{"compound": "Ta5VPt2", "space_group": "P-4m2", "system": "spins ferromagnetic", "method": "TM", "remark": "doubtful: it includes the strain energy of another functional's geometry", "ΔEf [eV atom⁻¹]": -0.38}
{"compound": "Ti2Co4GaAl", "space_group": "I-4m2", "method": "r²SCAN", "remark": "doubtful", "volume [Å³ per atom]": 12.3}
{"compound": "TlMgSbBr6", "space_group": "P-31c, trigonal", "method": "GGA-PBEsol", "longitudinal sound velocity vl (polycrystalline) [km/s]": 2.341, "transverse acoustic velocity vT in polycrystalline form [km/s]": 1.167, "Debye temperature (elastic) [K]": 120.4}
{"compound": "Sr2ScAuO6", "space_group": "Fm-3m", "system": "at 3 GPa", "method": "HSE", "volume [Å³ per atom]": 12.7}
{"compound": "BaPb5", "space_group": "P6/mmm, hexagonal", "method": "HISS", "volume [Å³ per atom]": 33.0}
{"compound": "In4NP2Sb", "space_group": "P3m1, trigonal", "system": "P3m1 site ordering, fraction of unlike pairs = 10%", "method": "rSCAN", "remark": "doubtful: it includes the strain energy of another functional's geometry", "total energy with respect to the P3m1 configuration with 40% unlike-atom pairs [meV/atom]": -11.09}
{"compound": "YPdAl5", "space_group": "P4/mmm, tetragonal", "method": "HISS+SOC", "average DOS within approximately ±0.2 eV of the Fermi level [states/eV per atom]": 0.256, "GH [GPa]": 71.18, "modulus of elasticity (Hill average) [GPa]": 172.2, "elastic stiffness c11 [GPa]": 214.2, "elastic stiffness c12 [GPa]": 18.68, "elastic stiffness c13 [GPa]": 53.34}
{"compound": "In4PbGe3Te4", "space_group": "Pm, monoclinic", "system": "(001) in-plane biaxial strain of +0.75%", "method": "r2SCAN+D3(BJ)", "volume [Å³ per atom]": 33.1}
{"compound": "Hf2Mo3", "space_group": "R-3m, rhombohedral", "method": "r2SCAN-L", "remark": "doubtful: it includes the strain energy of another functional's geometry", "ΔEf [eV atom⁻¹]": -0.08}
{"compound": "Sc3CrN4", "space_group": "P2/c, monoclinic", "method": "MACE-MPA-0 (machine-learned potential)", "volume [Å³ per atom]": 10.7}
{"compound": "SnZnSeTe", "space_group": "R3m, rhombohedral", "method": "r2SCAN+rVV10", "volume [Å³ per atom]": 29.3}
{"compound": "C9H5N", "space_group": "P-1, triclinic", "system": "(001) in-plane biaxial strain of -1.5%", "method": "PET-OMAD-S+D3(BJ) (machine-learned potential)", "volume [Å³ per atom]": 10.2, "measured": "unstrained C9H5N (P-1): volume = 11.28 Å³/atom (120 K, diffraction)"}